Crystal	Symmetry	System	Method	Remark	Volume [Å³ per atom]	experimental value
BaTaO3	Pm-3m	-	LAK	-	14.2	-
fluorite-type SiO2	Fm-3m	-	DFT-PBE	-	8.0	SiO2 (P3221): volume = 12.56 Å³/atom (diffraction)
MgZn3O4	Amm2	under uniaxial strain of -2% in the [100] direction	DFT-PBEsol	-	12.4	-
SrPd	Cmcm	-	PET-OMat-S (machine-learned potential)	-	27.8	-
Cr5FeSe3Te3	P3m1	-1.5% biaxial strain in the (0001) plane	DFT-PBEsol	-	18.1	-
Fe2OF3	Cmcm	-	DFT-PBE	not the ground state	12.1	-
Mn6IrNiN2	Fm-3m	-	SevenNet-l3i5 (machine-learned potential)	-	11.6	-
PtOS	Cmmm	-	PET-OMAD-S (machine-learned potential)	-	14.2	-
Nb3Mo3Al2	R32	-	revPBE	-	16.5	-
thiospinel CuTi2S4	Fd-3m	under biaxial strain of -2% in the (001) plane	GFN1-xTB (tight binding)	-	17.5	unstrained CuTi2S4 (Fd-3m): volume = 17.89 Å³/atom (293 K, diffraction)
Lu2AsPO8	I-4m2	-1.6% biaxial strain in the (100) plane	DFT-PBEsol	-	11.5	-
A-site-ordered perovskite CaCu3Cr4O12	-	-	PBE+U	-	10.0	-
Mg2Cd4Se3Te3	P3m1	-	DFT-PBEsol	-	30.4	-
InGa3O6	Cm	under uniaxial strain of -2% in the [100] direction	vdW-DF2	-	12.6	-
CuAlCl4	Cmmm	under an applied pressure of 6 GPa	LDA+U	-	17.2	CuAlCl4 (Pna21) at ambient pressure: volume = 25.06 Å³/atom (293 K, diffraction)
NaAgBr2	P4/mmm	-	PET-MAD-S 1.6 (machine-learned potential)	-	25.1	-